* ordered Hf0.25Ti0.75Si (Pmmm, #47), +4.5% (010) biaxial strain: DFT (PBEsol) (remark: doubtful: the k-mesh, or the interpolation on it, may be too coarse) N(E) within ~0.2 eV of EF 0.526 states/eV per atom
* costibite (cobalt antimony sulfide), -2% (100) biaxial strain: DFT (PBEsol) (remark: doubtful) N(E) within ~0.2 eV of EF 0.113 states/eV per atom
* NiAs-type MoN (P63/mmc): DFT (PBE) N(E) within ~0.2 eV of EF 0.487 states/eV per atom, mean carrier speed at the Fermi energy 6.843 10⁵ m/s
* La2CoNi (R3m): WC N(E) within ~0.2 eV of EF 1.198 states/eV per atom
* GePb4C (P3m1, #156): DFT (PBEsol) N(E) within ~0.2 eV of EF 0.420 states/eV per atom
* simple cubic tin: DFT (r2SCAN) N(E) within ~0.2 eV of EF 0.537 states/eV per atom, mean carrier speed at the Fermi energy 13.52 10⁵ m/s
* Ti3MoSi4 (Pmmm, #47), -2.25% (010) biaxial strain: vdW-DF-cx N(E) within ~0.2 eV of EF 0.589 states/eV per atom
* NbP (niobium phosphide) (P-6m2, #187): MS2 N(E) within ~0.2 eV of EF 0.210 states/eV per atom, mean carrier speed at the Fermi energy 3.382 10⁵ m/s
* ZrSnS4 (P-4m2, #115), under 2 GPa pressure: DFT (PBEsol) (remark: doubtful) N(E) within ~0.2 eV of EF 0.108 states/eV per atom
* face-centered cubic copper: DFT (PBE) N(E) within ~0.2 eV of EF 0.307 states/eV per atom, mean carrier speed at the Fermi energy 10.77 10⁵ m/s, modulus of rigidity (Hill average) 51.71 GPa, polycrystalline Young's modulus (Hill) 138.4 GPa, second-order elastic constant C11 178.2 GPa, second-order elastic constant C12 124.5 GPa [experiment: shear modulus = 44 GPa (fcc), Young's modulus = 120 GPa (293 K, soft), C11 = 169.1 GPa (295 K, reviewed average of published adiabatic measurements), C12 = 121.4 GPa (cubic, single crystal, 298 K)]
* face-centered cubic iridium, under 15 GPa pressure: rSCAN N(E) within ~0.2 eV of EF 0.842 states/eV per atom, mean carrier speed at the Fermi energy 8.499 10⁵ m/s
* PdCoSe2 (R-3m, #166), -1.2% (0001) biaxial strain: DFT (PBEsol) N(E) within ~0.2 eV of EF 0.833 states/eV per atom, mean carrier speed at the Fermi energy 2.541 10⁵ m/s, elastic strain energy 1.733 meV atom⁻¹, direction-averaged in-plane stress σip (positive for tension) -1.359 GPa
* Zr3WN4 (P-6m2): DFT (PBEsol) N(E) within ~0.2 eV of EF 0.411 states/eV per atom
* Zr2WTiSe8, sheet: DFT-LDA (remark: doubtful: the average over energy may be far from the value at the Fermi level itself, and can even change the other way) N(E) within ~0.2 eV of EF 0.528 states/eV per atom
* Ga3AlNAs3 (Cm, #8): PBE+D3(BJ) (remark: doubtful) N(E) within ~0.2 eV of EF 0.046 states/eV per atom
* ordered Mg0.5Zn2.5Sb2 (P-42m, #111), under 4.5 GPa pressure: PBEsol+D3(BJ) (remark: doubtful) N(E) within ~0.2 eV of EF 0.172 states/eV per atom
* ordered W0.25Mo0.75N (P-6m2, #187), -4.5% uniaxial strain parallel to [0001]: DFT-LDA N(E) within ~0.2 eV of EF 0.362 states/eV per atom, elastic strain energy 47.26 meV atom⁻¹, axial stress under uniaxial loading (tensile positive) -33.84 GPa
* YHf2Ta (Pmm2, #25): SCAN N(E) within ~0.2 eV of EF 0.882 states/eV per atom
* Ag3Sb (P-6m2): DFT-LDA N(E) within ~0.2 eV of EF 0.344 states/eV per atom, mean carrier speed at the Fermi energy 9.734 10⁵ m/s
* LaTiFe4Si4 (C2/m, #12): DFT (PBE) N(E) within ~0.2 eV of EF 0.935 states/eV per atom, spin polarization P close to the Fermi level -15.31 %, maximum site-projected spin moment 0.160 Bohr magnetons
* PdO (palladium oxide) (Fm-3m, #225): DFT (PBE) N(E) within ~0.2 eV of EF 0.662 states/eV per atom, mean carrier speed at the Fermi energy 6.290 10⁵ m/s
* In2GaNAs2 (P3m1, #156): PBE+D3(BJ) N(E) within ~0.2 eV of EF 0.165 states/eV per atom
* Sc2PBr3 (P4/mmm, #123): revPBE N(E) within ~0.2 eV of EF 0.367 states/eV per atom
* Hf2RuNiSi2 (R-3m): DFT (r2SCAN) (remark: doubtful) N(E) within ~0.2 eV of EF 0.222 states/eV per atom
* InH2F (P4/mmm, #123): SCAN N(E) within ~0.2 eV of EF 0.062 states/eV per atom
* Fe2RhCoAl4 (P4/mmm, #123): RPBE (remark: doubtful) N(E) within ~0.2 eV of EF 0.643 states/eV per atom
* WC-type niobium nitride, +1% (0001) biaxial strain, out-of-plane dimension fixed: DFT (PBE) N(E) within ~0.2 eV of EF 0.118 states/eV per atom, elastic strain energy 4.888 meV atom⁻¹, direction-averaged in-plane stress σip (positive for tension) 7.341 GPa
* Co2Au3In3 (P3m1, #156): rVV10 N(E) within ~0.2 eV of EF 0.637 states/eV per atom, spin polarization P close to the Fermi level -29.75 %, maximum site-projected spin moment 1.777 Bohr magnetons
* nickeline (nickel arsenide) (P6_3/mmc, #194): DFT (PBE) N(E) within ~0.2 eV of EF 0.594 states/eV per atom, mean carrier speed at the Fermi energy 5.317 10⁵ m/s
* ReSSe (R3m, #160): rev-vdW-DF2 N(E) within ~0.2 eV of EF 0.685 states/eV per atom, mean carrier speed at the Fermi energy 3.549 10⁵ m/s
* Ba2C (R-3m), on the lattice of Ba2N: r²SCAN+D3(BJ) (remark: doubtful) N(E) within ~0.2 eV of EF 0.919 states/eV per atom
* Zr2CSn MAX phase, +0.75% (0001) biaxial strain: RPBE N(E) within ~0.2 eV of EF 0.389 states/eV per atom